DFT results

We ran GGA-PBEsol on SnZn₇ (space group Fm3̄m) and found that its volume is 15.9 Å³/atom. When SbCl5 (space group P21/c) (at 3 GPa) is calculated with r2SCAN+D3(BJ), the volume is 23.5 Å³/atom. In experiments on SbCl5 (P21/c) at ambient pressure, the volume is 27.27 Å³/atom (diffraction).